First-principles data

CTe2 (carbon ditelluride) (Cmce, no. 64) | HSE06+D3 | calculated bandgap energy 0.5 eV
orthorhombic perovskite rubidium niobate | r2SCAN meta-GGA | largest squared coupling factor of the longitudinal thickness mode 59.8 % | highest longitudinal piezoelectric stress constant 3.94 C/m² | maximum longitudinal piezoelectric voltage coefficient 260.9 mV m/N | hydrostatic charge constant (dh) 29.9 pC/N | minimum principal piezoelectric strain coefficient for a field along the polar axis -11.0 pC/N | maximum thickness-shear electromechanical coupling coefficient k² 96.3 %
Li2O (I41/amd), temperature: 300, grain: 20 | Boltzmann equation in the hybrid HSE06 | direction-averaged lattice thermal conductivity κ_lat at 300 K from the HSE06 phonon BTE 19.56 W/m-K | lowest principal lattice thermal conductivity (LTC) at 300 K from an HSE06 phonon BTE calculation 13.16 W/m-K | ratio of maximum to minimum directional lattice thermal conductivity at 300 K from the Boltzmann transport equation with HSE06 1.73 | average fractional linewidth Γ/ω at T = 300 K from the HSE06 phonon BTE 1.66 % | coherence fraction κC/κL at 300 K (HSE06, BTE) 3.58 % | isotropically averaged κph for 20 nm grains at 300 K at the HSE06 level 10.5 W/m-K
LiCrO2 (lithium chromium oxide) (Pnma, no. 62) | r2SCAN meta-GGA | bulk modulus K 168 GPa [experiment: LiCrO2 (R-3m): bulk modulus 161 GPa]
KBa3Sn5SbO16 (P21/m), temperature: 300 | Boltzmann equation in r2SCAN | κl,avg (300 K, phonon BTE, r2SCAN) 3.51 W/m-K | minimum over directions of the r2SCAN lattice thermal conductivity (LTC) at 300 K 1.62 W/m-K | lattice thermal conductivity anisotropy κ_max/κ_min at 300 K (r2SCAN) 3.1 | mean fractional phonon linewidth ⟨Γ/ω⟩ at T = 300 K from r²SCAN 2.0 %
YBiO3 (R3c, no. 161) | r2SCAN meta-GGA | largest principal value of the r2SCAN BTE lattice thermal conductivity tensor at 300 K 3.45 W/m-K
HfNbONS2 (P21, no. 4) | r2SCAN+rVV10 | calculated bandgap energy 1.8 eV
IrPdIn2 (P4/mmm, no. 123) | r2SCAN+rVV10 | energy relative to the most stable decomposition products 19 meV per atom | electronic density of states at the Fermi level N(EF) 0.21 per eV per atom
Rb3AgAu3 (Cmcm, no. 63) | r2SCAN+rVV10 | volumetric mass density 7.34 g/cm^3 | energy relative to the most stable decomposition products 65 meV per atom | cohesive energy 2.58 eV/atom | electronic density of states at the Fermi level N(EF) 0.23 per eV per atom
GaSbTe (Pnma), temperature: 600, bands: hse06, carriers: electrons, doping: 19 | AMSET without the carriers' screening of phonons (r2SCAN's bands fitted to HSE06's, with spin-orbit coupling) | μn at 600 K from AMSET 137 cm²/Vs | second-best-axis μn at 600 K computed with AMSET 103 cm²/Vs | ratio of POP to total scattering rate for electrons in the pristine crystal at T = 600 K 76 % | polar optical phonon scattering rate of electrons in the pure crystal at 600 K 35.3 per ps | AMSET carrier mobility at an n-type doping level of 10¹⁹ cm⁻³ and T = 600 K 97 cm²/Vs | electron conductivity σn at 600 K (10¹⁹ electrons/cm³, AMSET) 155 S/cm
Y3ScO6 (R-3) | r2SCAN0 | optical permittivity ε_opt 3.49 | wavenumber of the lowest optical phonon at the Γ point 112 1/cm | highest phonon frequency at Γ with the non-analytical term correction 675 1/cm
GeS (Cmcm) | rev-vdW-DF2 | magnetic moment per atom 0.0 μB/atom
BaCdSiO4 (Ama2) | r2SCAN meta-GGA | modulus of elasticity in shear 31 GPa | elastic modulus 81 GPa
LiZr2Rh2CuSn2 (R3m, no. 160), temperature: 600, bands: hse06, carriers: holes, doping: 19 | AMSET without the carriers' screening of phonons (r2SCAN's bands fitted to HSE06's, with spin-orbit coupling) | S (AMSET, p = 10¹⁹ cm⁻³, T = 600 K) 541 μV/K | (S²σ)_max for hole doping (AMSET, T = 600 K) 91.1 μW/(cm K²) | doping-optimised p-type AMSET power factor along the most favourable axis at 600 K 97.7 μW/(cm K²) | ratio of the maximum p-type power factor along the best axis to the worst-axis power factor at the same carrier concentration (AMSET, 600 K) 1.1 | p-type zT_max at 600 K for an assumed κ_lat 2.17
HfZrSi (Fmmm, no. 69), spin-orbit: if heavy | the bands' velocities (r2SCAN, with PBEsol's spin-orbit correction) | plasma frequency (r2SCAN, with any SOC correction) 3.43 eV
double perovskite Cs2AgGaBr6 (Fm-3m), (311) surface | r2SCAN+rVV10 | surface formation energy 0.3 J m-2
Ho2Rh3Ge (R-3m) | r2SCAN meta-GGA (remark: 4f moments left out) | magnetic moment per atom 0.0 μB/atom
Y2ZrB6 (P6/mmm, no. 191) | r2SCAN meta-GGA | magnetic moment per atom 0.0 μB/atom
SiB4As3 (I-42m, no. 121), spin-orbit: if heavy | phonons alone in r2SCAN, at 300 K | r2SCAN electron-phonon resistivity at 300 K, SOC-corrected where applicable 12.35 μΩ-cm | electron mean free path λ at 300 K (r2SCAN, with any SOC correction) 15.0 nm
spinel cobalt rhodite | r2SCAN meta-GGA | bulk modulus K 203 GPa
V2CH (R-3m, no. 166) | r2SCAN meta-GGA | mean atomic volume 8 Å^3/atom
ZnHfN2 (Pna21, no. 33) | r2SCAN meta-GGA | volumetric mass density 8.44 g/cm^3 | cohesive energy 5.47 eV/atom
ZnGa2GeP4 (I-4, no. 82), temperature: 300 | Boltzmann equation in r2SCAN | avg. lattice thermal conductivity (LTC) at 300 K with the r2SCAN meta-GGA 60.1 W/m-K | lattice contribution to the thermal conductivity along the least conducting axis at 300 K, calculated by solving the BTE with the r²SCAN functional 56.14 W/m-K | max-to-min anisotropy ratio of the phonon thermal conductivity at 300 K from r²SCAN BTE calculations 1.11 | mean phonon Γ/ω at 300 K (r2SCAN BTE) 0.59 % | r2SCAN BTE coherent share of κ_lat at 300 K 0.25 %
Mn16Ge3SbTe8 (Cm, no. 8) | r2SCAN meta-GGA | maximum local moment m_max 4.08 Bohr magnetons | volume magnetization μ0M 0.00 T | magnitude of the spin polarisation of the Fermi-level density of states 0.00 % | energy of the lowest non-ferromagnetic order relative to the ferromagnetic state -288 meV per magnetic atom
tetragonal Ba2YCu3O6 | r2SCAN+U | mean atomic volume 15 Å^3/atom [experiment: volume 14.75 Å³/atom (diffraction)]
Hf4SnGe3Te4 (001) (P-42m, no. 111) | r2SCAN meta-GGA | electron work function 4.7 eV
NbMoZn4Ga2 (P4/mmm, no. 123) | r2SCAN meta-GGA | volumetric mass density 8.36 g/cm^3 | cohesive energy 3.13 eV/atom | electronic density of states at the Fermi level N(EF) 0.359 per eV per atom
K2ZnV2O7 (P-421m, no. 113) | r2SCAN+rVV10 | mean atomic volume 16 Å^3/atom
Li6Zn2In4Ga8Se12S5 (P-3m1) | r2SCAN+rVV10 | magnetic moment per atom 0.0 μB/atom
In4GaN5 (Pna21) | r2SCAN+rVV10 | formation energy from the elements -0.3 eV/atom
BaGe2As2 (P42mc) | r2SCAN meta-GGA | calculated bandgap energy 0.4 eV
MgZn2P2 (P-3m1), temperature: 600, bands: hse06, carriers: electrons, doping: 19 | strained cells' stresses (r2SCAN) | longitudinal elastic modulus (AMSET input) 138 GPa